Calculated properties

- AgGaSeTe (Cm), -2.4% uniaxial strain along [001], other dimensions held: DFT (LDA) N(E) within ~0.2 eV of E_F 0.409 states/eV per atom, ⟨v_F⟩ 7.049 10⁵ m/s, strain energy 3.260 meV per atom, uniaxial tensile stress (negative in compression) -1.940 GPa
- Cs2 Cu1 F4 (No. 139): optB88-vdW N(E) within ~0.2 eV of E_F 0.551 states/eV per atom, maximum spin magnetic moment on a single atom 0.000 μB
- Ag1 Al1 Cu1 (No. 44), ε = +3% along [001], all other strain components zero: DFT-PBEsol N(E) within ~0.2 eV of E_F 0.248 states/eV per atom, ⟨v_F⟩ 10.81 10⁵ m/s
- Fe1 O6 Sr2 Te1 (No. 225): WC (remark: doubtful) N(E) within ~0.2 eV of E_F 0.206 states/eV per atom, spin polarization P close to the Fermi level -86.29 %
- TaBGe2 (R3m): DFT-PBE N(E) within ~0.2 eV of E_F 0.297 states/eV per atom, ⟨v_F⟩ 7.441 10⁵ m/s
- AgCu2Ga (P4/mmm), +2% biaxial strain in the (001) plane: DFT (LDA) N(E) within ~0.2 eV of E_F 0.280 states/eV per atom, ⟨v_F⟩ 10.51 10⁵ m/s
- Co1 Ni1 Pt1 Ru1 (No. 47): DFT-r2SCAN N(E) within ~0.2 eV of E_F 0.441 states/eV per atom, ⟨v_F⟩ 4.990 10⁵ m/s, spin polarization P close to the Fermi level -22.49 %, maximum spin magnetic moment on a single atom 2.249 μB
- Cd1 Mg1 Se4 Sn2 (No. 65), -0.8% [001] uniaxial strain: PBE+D3(BJ) N(E) within ~0.2 eV of E_F 0.146 states/eV per atom
- L12 FePt3 (Pm-3m): WC (remark: not the ground state) N(E) within ~0.2 eV of E_F 1.105 states/eV per atom, spin polarization P close to the Fermi level -37.93 %, maximum spin magnetic moment on a single atom 3.264 μB; vs measured: ordered moment = 3.3 μB (for Fe, neutron diffraction)
- Hf1 Mo1 N2 (No. 187), -1.6% [1-100] uniaxial strain: DFT-r2SCAN N(E) within ~0.2 eV of E_F 0.394 states/eV per atom
- rocksalt LaAs (No. 225): DFT-PBE (remark: doubtful) N(E) within ~0.2 eV of E_F 0.091 states/eV per atom
- Al6 Au1 La2 Pt1 (No. 8), pressure: 2 GPa: DFT-r2SCAN (remark: doubtful) N(E) within ~0.2 eV of E_F 0.341 states/eV per atom
- As2 Cu1 Ga1 Rb1 (No. 115): DFT (LDA) (remark: doubtful) N(E) within ~0.2 eV of E_F 0.203 states/eV per atom
- Br1 F6 K2 Te1 (No. 225), pressure: 4 GPa: SCAN N(E) within ~0.2 eV of E_F 0.314 states/eV per atom
- Cr1 N2 V1 (No. 107): DFT-PBEsol N(E) within ~0.2 eV of E_F 0.481 states/eV per atom, ⟨v_F⟩ 3.815 10⁵ m/s
- B1 C2 Li2 (No. 139), in the Sc2BC2 lattice: DFT-PBEsol N(E) within ~0.2 eV of E_F 0.516 states/eV per atom